DFT results

Mg2IrH4 in Imm2 by r²SCAN → volume per atom 10.2 A^3/atom
K2Sn2O3 in I213 by r²SCAN → volume per atom 20.9 A^3/atom [expt.: K2Sn2O3 (R-3m): volume 21.28 Å³/atom (diffraction)]
GaNH2 in P3m1 by HSE06+D3 → volume per atom 10.0 A^3/atom
RuAsSe in P21/c by r2SCAN+rVV10 → volume per atom 17.5 A^3/atom
LuPt2In in Fm-3m by GGA-PBEsol → volume per atom 18.2 A^3/atom
CsCl-type RhSi by GGA-PBEsol → volume per atom 12.8 A^3/atom [expt.: RhSi (P21/c): volume 13.04 Å³/atom (diffraction)]
2H β-GaSe by vdW-DF3-opt2 → volume per atom 24.9 A^3/atom [expt.: volume 24.13 Å³/atom (diffraction)]
LiBeBr3 in C2/m by r2SCAN+rVV10 → volume per atom 22.5 A^3/atom
La2CF in R-3m by r²SCAN → volume per atom 22.3 A^3/atom
Ge2Te3I4 in C2/m by r2SCAN+D4 → volume per atom 36.9 A^3/atom
LiCuTi2O3 in P4/mmm by r²SCAN → volume per atom 9.7 A^3/atom
NaCaP in P4/nmm by GGA-PBEsol → volume per atom 22.4 A^3/atom
CoNbTe2 in Cmce by GGA-PBE → volume per atom 24.0 A^3/atom [expt.: volume 22.05 Å³/atom (diffraction)]
Sr8H8I5Br3 in P4mm by r2SCAN+rVV10 → volume per atom 24.2 A^3/atom
ZrRhSb in P63mc by r²SCAN → volume per atom 19.9 A^3/atom
NaPtAg in F-43m by r²SCAN → volume per atom 21.6 A^3/atom